Computed values

Compound & Space group & Case & Functional & Remark & Result & lab value \\
\hline
PdSnSe4 & P21/c & - & HSE06 & - & calculated band gap 0.00 eV & - \\
RuRh4 & R-3m & - & HSEsol & - & calculated band gap 0.00 eV & - \\
Hf4N3 & R-3m & (0001) plane strained biaxially by +3% & TM & - & electronic density of states near the Fermi level (within about 0.2 eV) 0.340 states/eV per atom & - \\
Cu2SrO3 & Pmmn & (010) plane strained biaxially by +1.6% & HSE06 & - & calculated band gap 0.00 eV & - \\
Co2C & Pnnm & -1.5% uniaxial strain along [100] & r2SCAN & - & volume 8.9 A^3/atom & unstrained Co2C (Pnnm): volume 9.38 Å³/atom (diffraction) \\
C2Cl4N3P & Cmcm & +1% equibiaxial strain in (001), other strain components zero & r2SCAN+D3(BJ) & doubtful & me* 4.68 m₀ & - \\
MgHg3Se4 & Pc & - & TM & doubtful: the gap is so narrow that the bands may be crossed or inverted & calculated band gap 0.02 eV & - \\
AuSrP & P-6m2 & - & PET-OMat-S (machine-learned potential) & - & frequency of the lowest Γ-point optical mode (negative values denote imaginary frequencies) 42.98 cm⁻¹ & - \\